Ni2GaSi3 (P-4m2) by r²SCAN => theoretical band gap 0.00 eV
Cu₂CdBr₄ (No. 82) by HSE06 => theoretical band gap 2.34 eV
calcium dichloride (CaCl₂) (No. 166) by HSE06 => theoretical band gap 6.72 eV; vs lab value: CaCl2 (Pnnm): band gap 10.5 eV (single crystal, XPS and quantum yield)
Li₅Hg₂Bi (No. 123) by r2SCAN+rVV10 => theoretical band gap 0.00 eV
Cr₃Mn₂ZnSi₉ (No. 5) by HSE06 => theoretical band gap 1.16 eV
BaRh₂Al₂ (No. 139) by PBEsol => theoretical band gap 0.00 eV
SnCl₃ (No. 149) by HSE06 => theoretical band gap 1.91 eV
MgCo₂P₂ (No. 139) by r²SCAN => theoretical band gap 0.00 eV
PbBI₅ (No. 82) by HSE06 => theoretical band gap 2.59 eV
In₅P₃S₂Br₂ (No. 44) by HSE06 => theoretical band gap 1.85 eV
WSe4 (Cm) by HSE06 => theoretical band gap 1.43 eV
PdGeS₃ (No. 12) by DD-r2SCANH with spin-orbit coupling => theoretical band gap 3.17 eV
SrPbI4 (Pmc21) by HSE06 => theoretical band gap 2.99 eV
HfTiCF₂ (No. 156) by r2SCAN+rVV10 => theoretical band gap 0.00 eV
Rb2VOF5 (I4mm) by HSE06 => theoretical band gap 4.94 eV
In(NH₃)₂HF₂ (No. 12) by HSE06+D3 => theoretical band gap 4.90 eV
claudetite (arsenious oxide) (No. 14) by HSE06 => theoretical band gap 5.06 eV; vs lab value: band gap 4.0 eV (monoclinic)
CaRh₂PdB₂ (No. 65) by r²SCAN => theoretical band gap 0.00 eV
Bi₄AlB₁₁S₂₄ (No. 1) by HSE06 => theoretical band gap 2.88 eV
thallium tetrachloroaurate (TlAuCl₄) (No. 12) by HSE06 => theoretical band gap 1.72 eV
RhTeCl (No. 12) by HSE06 => theoretical band gap 1.56 eV; vs lab value: band gap 0.7 eV (295 K, transmission EELS excitation onset)
Lu₂CI₂ (No. 166) by HSE06 => theoretical band gap 1.08 eV
stannous sulfide (SnS) (No. 129) by HSE06 => theoretical band gap 1.05 eV; vs lab value: SnS (orthorhombic, Pnma): band gap 1.08 eV
NaBeBN₂ (No. 46) by HSE06 => theoretical band gap 4.16 eV
Cs2AgCl (R-3m) by r²SCAN => theoretical band gap 1.76 eV
ScHf₃Ni₂ (No. 42) by r²SCAN => theoretical band gap 0.00 eV
SrHg₂O₂ (No. 12) by G0W0 with spin-orbit coupling => theoretical band gap 2.99 eV
KBaInBr₄ (No. 24) by G0W0 with spin-orbit coupling => theoretical band gap 5.20 eV
rubidium metazirconate (Rb₂ZrO₃) (No. 36) by HSE06 => theoretical band gap 4.56 eV
KSnTaS₅ (No. 1) by r2SCAN+rVV10 => theoretical band gap 1.73 eV
low-cristobalite gallium(III) phosphate by HSE06 => theoretical band gap 6.65 eV; vs lab value: GaPO4 (P3121): band gap 7.1 eV
TaFeSb (No. 186) by HSE06 => theoretical band gap 0.00 eV; vs lab value: TaFeSb (F-43m): band gap 0.53 eV (room-temperature FTIR reflectance)